DFT results

We ran PET-OMat-S (machine-learned potential) on TiNbC (P3m1) (remark: without LO-TO splitting) and found that its highest phonon wavenumber at q = 0 (without LO–TO splitting) is 600 cm^-1.
We ran DFT-PBEsol on In3AlSb4 (P-4m2) (remark: without LO-TO splitting) and found that its highest phonon wavenumber at q = 0 (without LO–TO splitting) is 302 cm^-1.
We ran DFT-PBEsol on greenockite (CdS) (at 3 GPa) (remark: without LO-TO splitting) and found that its highest phonon wavenumber at q = 0 (without LO–TO splitting) is 316 cm^-1. In experiments on CdS (F-43m), the highest zone-centre phonon is 246 cm⁻¹ (film, 4.1 nm, 100 K, in situ resonant Raman).
When B1 ScSb is calculated with DFT-r2SCAN (remark: without LO-TO splitting), the highest phonon wavenumber at q = 0 (without LO–TO splitting) is 209 cm^-1.
We ran MACE-MPA-0 (machine-learned potential) on Ti2RuAl (P4/mmm) (remark: without LO-TO splitting) and found that its highest phonon wavenumber at q = 0 (without LO–TO splitting) is 299 cm^-1.
We ran DFT-PBEsol on LiNbO3-type LiOsO3 (remark: without LO-TO splitting) and found that its highest phonon wavenumber at q = 0 (without LO–TO splitting) is 703 cm^-1.
We ran DFT-PBE on WV2 (Fd-3m) (remark: without LO-TO splitting) and found that its highest phonon wavenumber at q = 0 (without LO–TO splitting) is 456 cm^-1.
When AlBP2 (P-4m2) is calculated with DFT-PBEsol (remark: without LO-TO splitting), the highest phonon wavenumber at q = 0 (without LO–TO splitting) is 666 cm^-1.
We ran DFT-PBEsol on Ge3C (P-4m2) (remark: without LO-TO splitting) and found that its highest phonon wavenumber at q = 0 (without LO–TO splitting) is 551 cm^-1.
We ran MACE-MPA-0 (machine-learned potential) on NiTi2 (P-3m1) (remark: without LO-TO splitting) and found that its highest phonon wavenumber at q = 0 (without LO–TO splitting) is 240 cm^-1.
When WTaC (R3m) is calculated with DFT-PBEsol (remark: without LO-TO splitting), the highest phonon wavenumber at q = 0 (without LO–TO splitting) is 694 cm^-1.
When rock-salt ZrC is calculated with DFT-PBEsol (remark: without LO-TO splitting), the highest phonon wavenumber at q = 0 (without LO–TO splitting) is 442 cm^-1. As measured, ZrC (Fm-3m) has a zone-centre TO phonon of 13 THz (zone-centre optical mode, TO and LO not distinguished).
We ran DFT-PBEsol on WMoC (P3m1) (on the lattice of HfMoC) (remark: without LO-TO splitting) and found that its highest phonon wavenumber at q = 0 (without LO–TO splitting) is 556 cm^-1.
When VZr2CN2 (P3m1) is calculated with PET-OMAD-S (machine-learned potential) (remark: without LO-TO splitting), the highest phonon wavenumber at q = 0 (without LO–TO splitting) is 630 cm^-1.
When ZrRuPtSi2 (I-4m2) is calculated with SevenNet-0 (machine-learned potential) (remark: without LO-TO splitting), the highest phonon wavenumber at q = 0 (without LO–TO splitting) is 495 cm^-1.
We ran PET-OMAD-S (machine-learned potential) on In2AlSb3 (P3m1) (remark: without LO-TO splitting) and found that its highest phonon wavenumber at q = 0 (without LO–TO splitting) is 307 cm^-1.
When ZrWSi2 (P-6m2) is calculated with DFT-PBEsol (remark: without LO-TO splitting), the highest phonon wavenumber at q = 0 (without LO–TO splitting) is 458 cm^-1.
When rock-salt LaP (at 8 GPa) is calculated with MACE-MPA-0 (machine-learned potential) (remark: without LO-TO splitting), the highest phonon wavenumber at q = 0 (without LO–TO splitting) is 214 cm^-1.
We ran EAM (force field) on B2 CoAl (Pm-3m) (+0.75% uniaxial strain along [110]) (remark: without LO-TO splitting) and found that its highest phonon wavenumber at q = 0 (without LO–TO splitting) is 378 cm^-1.
When ZnSe (-0.8% uniaxial strain along [001]) is calculated with DFT-PBEsol (remark: without LO-TO splitting), the highest phonon wavenumber at q = 0 (without LO–TO splitting) is 212 cm^-1. Measurements on unstrained ZnSe (zinc blende, F-43m) find a highest zone-centre phonon of 205 cm⁻¹ (powder, 300 K, Raman scattering).
When HgZnTe2 (P-4m2) is calculated with DFT-PBEsol (remark: without LO-TO splitting), the highest phonon wavenumber at q = 0 (without LO–TO splitting) is 175 cm^-1.
When NaCl (at 2 GPa) is calculated with PET-OMAD-S (machine-learned potential) (remark: without LO-TO splitting), the highest phonon wavenumber at q = 0 (without LO–TO splitting) is 195 cm^-1. In experiments on NaCl (Fm-3m), the highest zone-centre phonon is 164 cm⁻¹ (film, far-infrared transmission).
When CaO (+1.2% biaxial strain in the (001) plane) is calculated with DFT-PBEsol (remark: without LO-TO splitting), the highest phonon wavenumber at q = 0 (without LO–TO splitting) is 295 cm^-1. Experimentally, unstrained CaO (Fm-3m) has a highest zone-centre phonon of 295 cm⁻¹ (infrared dielectric response).
When ScGaN2 (R-3m) is calculated with PET-OMAD-S (machine-learned potential) (remark: without LO-TO splitting), the highest phonon wavenumber at q = 0 (without LO–TO splitting) is 627 cm^-1.
We ran DFT-r2SCAN on γ-TiAl (at 15 GPa) (remark: without LO-TO splitting) and found that its highest phonon wavenumber at q = 0 (without LO–TO splitting) is 374 cm^-1.
We ran DFT-PBEsol on rock-salt TaC (at 7.5 GPa) (remark: without LO-TO splitting) and found that its highest phonon wavenumber at q = 0 (without LO–TO splitting) is 588 cm^-1.
When rock-salt SnAs is calculated with DFT-r2SCAN (remark: without LO-TO splitting), the highest phonon wavenumber at q = 0 (without LO–TO splitting) is 81 cm^-1.
When AgSn (I41/amd) is calculated with DFT (LDA) (remark: without LO-TO splitting), the highest phonon wavenumber at q = 0 (without LO–TO splitting) is 143 cm^-1.
We ran DFT-PBEsol on rhombohedral Al4C3 (at 15 GPa) (remark: without LO-TO splitting) and found that its highest phonon wavenumber at q = 0 (without LO–TO splitting) is 938 cm^-1. As measured, Al4C3 (R-3m) at ambient pressure has a highest zone-centre phonon of 864.4 cm⁻¹ (powder, Raman).
We ran PET-MAD-S 1.6 (machine-learned potential) on MgZnSe2 (P3m1) (remark: without LO-TO splitting) and found that its highest phonon wavenumber at q = 0 (without LO–TO splitting) is 294 cm^-1.
When SiGe (Imm2) is calculated with DFT-PBEsol (remark: without LO-TO splitting), the highest phonon wavenumber at q = 0 (without LO–TO splitting) is 457 cm^-1. When Si0.5Ge0.5 (diamond-type random alloy, Fd-3m) is measured, the highest zone-centre phonon is 490 cm⁻¹ (film, 300 K, Raman scattering).
We ran PET-OMAD-S (machine-learned potential) on NiCu2Al3 (P4/mmm) (remark: without LO-TO splitting) and found that its highest phonon wavenumber at q = 0 (without LO–TO splitting) is 346 cm^-1.